Computed values

With LDA, we obtain for a (110)-oriented surface of NaCl-type HfC (9.7 Å film) a work function Φ of 3.84 eV. In the lab, HfC (Fm-3m) shows a work function of 4.63 eV.
With PBE, we obtain for the (110) surface of Heusler LiAg2In (space group Fm-3m) (7.1 Å film) (remark: doubtful: the cell's symmetry or starting geometry may have kept it from a lower structure) a work function Φ of 4.10 eV.
With LDA, we obtain for a (11-20)-oriented surface of CdSnAs₂ (space group No. 166) (6.0 Å film) a work function Φ of 4.74 eV.
With PBE, we obtain for a (11-20)-oriented surface of WC-type NbN (5.9 Å film) a work function Φ of 4.01 eV. In the lab, NbN (phase not stated) shows a work function of 3.92 eV.
Calculations on a (100)-oriented surface of ordered Sn₀.₆Ge₀.₄ (space group No. 127) (8.0 Å film) with r2SCAN yield a work function Φ of 4.23 eV.
With PBE, we obtain for a (111)-oriented surface of Sn (space group No. 225) (11.2 Å film) a work function Φ of 4.13 eV. In the lab, Sn (A5, I41/amd) shows a work function of 4.31 eV (photoelectric).
With PBE, we obtain for a (010)-oriented surface of TiTaAl₄ (space group No. 38) (7.8 Å film) a work function Φ of 4.34 eV.
Calculations on the (001) surface of TaFeP (space group Pnma) (3.4 Å film) with PBEsol (remark: doubtful) yield a work function Φ of 4.08 eV.